Simulation summary

formula; symmetry; system; measured; method; remark; result
cubic Ca3IrO6; No. 225; -; -; hybrid DFT (HSE06); doubtful; calculated energy gap 1.30 eV
orthorhombic ordered Sc3Al0.5Ga0.5O; No. 69; -0.5% uniaxial strain along [010]; -; DFT (PBEsol); -; "density of states N(E) averaged over approximately E_F ± 0.2 eV 0.570 states/eV per atom; total energy per atom referenced to zero strain 0.251 meV per atom; uniaxial stress (tension positive) -1.012 GPa"
V2Pt3; Cmcm; -; -; DFT (r2SCAN); -; elastic Debye temperature θ_D 338.6 K
La2AsPO8; I-4; +2% uniaxial strain along [100]; -; HSEsol; -; calculated smallest direct gap 6.416 eV
tetragonal Nb2Fe2In; No. 127; -; -; MACE-MPA-0 (machine-learned potential); -; "Hill-averaged shear modulus G_H 59.92 GPa; modulus of elasticity (Hill average) 157.6 GPa; C11 215.6 GPa; C12 117.4 GPa; C13 108.1 GPa; C33 185.8 GPa"
hexagonal DyCuPb; No. 186; -; -; DFT (PBEsol); -; E_f -0.41 eV/atom
TaPt7; Fm-3m; -; -; MS2; -; density of states N(E) averaged over approximately E_F ± 0.2 eV 0.924 states/eV per atom
tetragonal Lu4CGa2; No. 139; -; -; r²SCAN+D3(BJ)-ATM; -; V/N 21.6 Å^3/atom
orthorhombic Ta2P; No. 62; -; -; DFT (PBEsol); -; density of states N(E) averaged over approximately E_F ± 0.4 eV 0.563 states/eV per atom
tetragonal Sr2CuPd3P4; No. 115; +1.5% biaxial strain in the (001) plane; -; vdW-DF-C09; -; calculated energy gap 0.00 eV
Ta5Nb3Mn4In4; I4mm; -; -; LDA (VWN); -; density of states N(E) averaged over approximately E_F ± 0.4 eV 0.756 states/eV per atom
tetragonal lead hafnium oxide; No. 140; -; PbHfO3 (Pbam): volume 13.97 Å³/atom (diffraction); DFT (r2SCAN); -; V/N 13.8 Å^3/atom